[r²SCAN] Pt2SeSTe2, sheet: lattice constant a = 3.809 Å, mean distance to the nearest neighbour = 2.540 Å, height between the outermost atoms = 2.783 Å, mean distance from Se to its 3 nearest neighbours = 2.581 Å, mean distance from S to its 3 nearest neighbours = 2.482 Å
[GGA-PBEsol] AuCuNi4Sn2 [R-3m]: energy of formation = -0.15 eV/atom
[GGA-PBEsol] AgAu2 [P-3m1], (0001) face, 7.0 Å thick (remark: doubtful): work function = 5.13 eV
[LDA] Bi2GeTe4, Te-site Br (next to 6 Bi) in a sheet, 6.25% Br-doped, at an in-plane biaxial strain of +3% (remark: doubtful: the moment doesn't fit the electron count, so bands are partly filled on this k-mesh): calculated gap between filled and empty levels = 0.000 eV
[LDA] B27-BTi, (001) face, 6.8 Å thick: work function = 3.88 eV
[HSE03] ordered AlAs0.5Sb0.5 [R3m]: calculated band gap = 1.02 eV
[LDA] InTe [P-6m2] (remark: doubtful: the gap is so narrow that the bands may be crossed or inverted): calculated smallest direct gap = 0.100 eV; vs measured: InTe (tetragonal TlSe-type, I4/mcm): band gap = 0.4 eV (77 K, scanning tunnelling spectroscopy)
[PBEsol+D3] α-N4Si3 [P31c], neutral Si vacancy (site 2 of 2), calculated in a cell of 28 atoms: net spin moment of the cell = 4 μB, largest spin moment on one atom = 0.747 μB
[LDA] Bi3Se4 [R-3m]: volume = 27.3 Å³/atom; vs measured: volume = 29.67 Å³/atom (diffraction)
[GGA-PBEsol] C40 Si2V [P6_422], (0001) face, 8.5 Å thick: density of states within about 0.2 eV of the Fermi level = 0.645 states/eV per atom, spin polarisation near the Fermi level = -7.13 %, largest spin moment on one atom = 1.047 μB
[GGA-PBEsol] ordered Hf0.5Ti1.5N [Amm2], (010) face, 3.5 Å thick: density of states within about 0.2 eV of the Fermi level = 0.810 states/eV per atom
[GGA-PBEsol] SrCaScVO6 [I-4]: density = 4.537 g/cm³, mean distance to the nearest neighbour = 2.016 Å, lattice constant a = 5.441 Å, lattice constant c = 7.900 Å, mean distance from Sr to its 12 nearest neighbours = 2.762 Å, mean distance from Ca to its 12 nearest neighbours = 2.753 Å